Compound & Space group & Case & Theory & Remark & Result & measured \\
\hline
cadmium carbodiimide & R$\bar{3}$m, #166 & - & PBEsol & - & energy of formation 0.06 eV per atom & - \\
AuLuGe & P6$_{3}$mc, #186 & ε_[1$\bar{1}$00] = +1%, uniaxial & PBEsol & doubtful & resistivity at 300 K 66.7 μΩ cm & unstrained AuLuGe (P63mc): resistivity = 90 μΩ cm (polycrystal, 300 K) \\
TiTaCo2Si2 & Amm2 & - & PET-OMat-S (machine-learned potential) & - & volume 13.3 Å³ per atom & - \\
InZr$_{2}$N & R3m, #160 & - & PBEsol & - & lowest optical phonon at the zone centre (negative if imaginary) 85.25 cm⁻¹; resistivity from phonons at 300 K (in the basal plane) 23.80 μΩ cm; resistivity from phonons at 300 K (along c) 57.18 μΩ cm; electron-phonon coupling constant λ 0.355; electrons' mean free path at 300 K 6.426 nm & - \\